DFT results

* LuNi2B2C [I4/mmm]: DFT (PBEsol) cell length a 3.431 Å, c-axis length 10.47 Å, mass per unit volume 8.783 g/cm³, average distance from each atom to its closest neighbor 1.834 Å, smallest first-neighbour distance of nickel 2.053 Å, distance from nickel to the furthest atom in its first coordination sphere 2.053 Å; vs measured: a = 3.464, c = 10.631 Å (diffraction)
* Nb5TiN6 [P-6m2]: vdW-DF2 formation enthalpy -1.34 eV atom⁻¹
* Zr2SrBaO6 [Amm2]: DFT (PBE) distance from oxygen to the furthest atom in its first coordination sphere 2.130 Å
* BVO4 [I-4]: GW (G0W0 from PBEsol) calculated bandgap energy 5.31 eV